Computed values

compound; symmetry; case; method; remark; result; experimental value
YAB (YAl3(BO3)4); R32; -; vdW-DF2; -; "elastic stiffness c33 249 GPa; elastic stiffness c44 68.7 GPa; elastic stiffness c66 95.4 GPa"; C33 = 270.9 GPa (295 K, ultrasonic pulse-echo), C44 = 74.9 GPa (295 K, ultrasonic pulse-echo)
beta-CdP2; P43212; -; HSEsol; -; "lattice parameter a 5.266 angstrom; unit cell dimension c 19.669 angstrom"; a = 5.29, c = 19.74 Å (tetragonal, ZnP2 type)
normal spinel Al2MgO4; -; -; r2SCAN+D3; -; V/N 9.3 Å³ per atom; volume = 9.45 Å³/atom (diffraction)
BaO7P2Zn; No. 2; -; HSEsol; of the electrons alone, at long wavelengths; "n 1.67; birefringence δ 0.0476"; -
C2GeTi3; No. 194; -; r2SCAN; -; "lattice parameter a 3.090 angstrom; unit cell dimension c 17.803 angstrom"; a = 3.084, c = 17.8 Å (powder, energy-dispersive XRD)
nickel vanadium oxide Ni3V2O8; No. 64; -; optB86b-vdW; -; "elastic stiffness c33 222 GPa; elastic stiffness c44 59.2 GPa; elastic stiffness c66 63.5 GPa"; -
Nb5Ge3; I4/mcm; -; PET-OMat (a learned potential that was trained on PBE), at its own relaxed structure and not DFT's; -; formation energy -0.48 eV atom⁻¹; -
bixbyite In2O3; Ia-3; -; HSE06+D3; -; computed band gap Eg 2.76 eV; band gap = 2.72 eV (single crystal, indirect, optical absorption)
gallium antimonide GaSb; -; on the r2SCAN+rVV10 structure; QSGW with the vertex; -; computed band gap Eg 1.05 eV; band gap = 0.73 eV (zincblende, 300 K)
strontium tin selenide SrSn2Se4; No. 43; -; revPBE+D3; it relaxed far from the starting structure; V/N 28.5 Å³ per atom; volume = 28.99 Å³/atom (293 K, diffraction)
CdGe2Na2S6; No. 9; on the r2SCAN structure; QSGW with the vertex; -; computed band gap Eg 4.35 eV; -
neodymium boride NdB4; No. 127; -; AM05; -; formation energy -0.58 eV atom⁻¹; formation enthalpy = -266 kJ/mol (give or take 0.016, at 298 K)
zircon LuO4V; -; -; r2SCAN+rVV10; -; V/N 12.6 Å³ per atom; volume = 12.80 Å³/atom (298 K, diffraction)
L12 Cu3Pd; No. 221; -; revPBE; -; formation energy -0.10 eV atom⁻¹; -
bismuth cadmium sulfide Bi2CdS4; No. 12; -; r2SCAN; -; computed band gap Eg 1.72 eV; -
beryllonite (NaBePO4); P21/c; -; revPBE; -; computed band gap Eg 5.57 eV; -
pyrite-type RhSe2; -; -; PBE; -; V/N 18.8 Å³ per atom; volume = 17.84 Å³/atom (diffraction)
aluminum iodide AlI3; No. 14; -; HSE06; -; V/N 52.3 Å³ per atom; volume = 41.17 Å³/atom (diffraction)
gallium nitride GaN; -; -; revPBE; -; electronic contribution to the dielectric constant 6.09; electronic permittivity = 5.4 (wurtzite)
delafossite CuGaO2; No. 166; -; BLYP; the highest polar mode's; TO(Γ) frequency 561 cm-1; -
Tl2TeI6; P21/c; on the r2SCAN+rVV10 structure; G₀W₀@r2SCAN, plus r2SCAN's shift by spin-orbit coupling; -; computed band gap Eg 2.23 eV; optical gap = 1.47 eV (optical)
LiNbO3-type LiO3Ta; -; -; AM05; -; "compressional wave velocity vp 5.67 km s⁻¹; transverse sound velocity 3.42 km s⁻¹; T_Debye 513 K"; longitudinal speed of sound = 6.19 km/s (acoustic velocity for backward Brillouin scattering), transverse speed of sound = 3.514 km/s (trigonal, 298 K, Hill average of measured adiabatic single-crystal elastic constants), Debye temperature = 527.6 K (trigonal, 298 K, from elastic constants, Hill average of measured adiabatic single-crystal elastic constants)
rubidium tin bromide RbSn2Br5; No. 140; on the r2SCAN+rVV10 structure; TASK; -; computed band gap Eg 3.22 eV; optical gap = 3.2 eV (powder, optical spectroscopy)
NiO4S; No. 63; -; revPBE+D3; D3 may have made this false; spin moment per Ni atom 1.60 μB; ordered moment = 2.1 μB (CrVO4 type, for Ni, neutron diffraction)
1T-S2Zr; -; on the r2SCAN+rVV10 structure; G₀W₀@r2SCAN; -; computed band gap Eg 2.01 eV; band gap = 1.68 eV (1T octahedral layered)
rhombohedral Sb; R-3m; -; HSE06+D3; -; "lattice parameter a 4.256 angstrom; unit cell dimension c 10.944 angstrom"; a = 4.3, c = 11.24 Å (A7, hexagonal axes)
Rb3Ta2AsS11; Cc; -; rVV10; -; computed min. direct gap 1.82 eV; optical gap = 2.21 eV (powder, electronic absorption spectroscopy)
gadolinium copper oxide Gd2CuO4; No. 139; -; r2SCAN+D4; -; V/N 12.7 Å³ per atom; volume = 12.75 Å³/atom (diffraction)
spinel CoCr2O4; -; -; BLYP; -; static dielectric constant 18.1; -
Cs3Nb2AsSe11; Cc; on the r2SCAN+rVV10 structure; HLE17; -; computed band gap Eg 1.45 eV; -
niobium selenide NbSe3; No. 11; -; revPBE+D3; -; magnetic moment per atom 0.00 μB/atom; -
rock-salt CrN; No. 225; -; vdW-DF-cx; -; spin moment per Cr atom 1.96 μB; ordered moment = 2.4 μB (for Cr, in the orthorhombic phase below the Néel point, by neutron diffraction)